Benchmark for L11 PtCu (R-3m)

Debye temperature
- measured: 314 K (from the low-temperature heat capacity, on a sample with 50.44 at.% Pt)
- calculated, EAM (force field): 247.6 K
- calculated, DFT (LDA): 341.9 K
- calculated, SevenNet-l3i5 (machine-learned potential): 268.4 K
- calculated, DFT-r2SCAN: 318 K
- calculated, DFT-PBEsol: 332.6 K

Lattice constant c
- measured: 12.9 Å (L1_1 (rhombohedral, ordered))
- calculated, DFT-PBE: 12.96 Å
- calculated, DFT-r2SCAN: 12.79 Å
- calculated, DFT-PBEsol: 12.76 Å

Lattice constant a
- measured: 2.7 Å (L1_1 (rhombohedral, ordered))
- calculated, DFT-r2SCAN: 2.717 Å
- calculated, DFT-PBE: 2.736 Å
- calculated, DFT-PBEsol: 2.701 Å